Calculated properties

crystal  space group  system  method  remark  result  measured
Ni$_{2}$PtSi$_{4}$  No. 166  under an applied pressure of 3 GPa  HSEsol  -  mean atomic volume 13.0 Å³/atom  -
emplectite (BiCuS$_{2}$)  -  -  PBEsol  -  lowest optical phonon frequency at Γ (imaginary shown as negative) 25.32 1/cm; Tr(κ$_{L}$)/3 at 300 K 2.702 W/(m·K); κ$_{l}$,avg (300 K, no isotope scattering) 2.706 W/(m·K)  thermal conductivity 0.5 W/(m K) (300 K)
BiIn$_{3}$P$_{2}$  No. 119  -  PBEsol  doubtful: the k-mesh, or the interpolation on it, may be too coarse  lowest optical phonon frequency at Γ (imaginary shown as negative) 25.91 1/cm  -
MgSr$_{4}$Zn  No. 123  -  HSE06  -  density of states within about 0.2 eV of the Fermi energy 0.770 states/eV per atom; Hill shear modulus 10.13 GPa; VRH Young's modulus 25.24 GPa; stiffness matrix element C11 29.80 GPa; stiffness matrix element C12 8.73 GPa; stiffness matrix element C13 12.28 GPa  -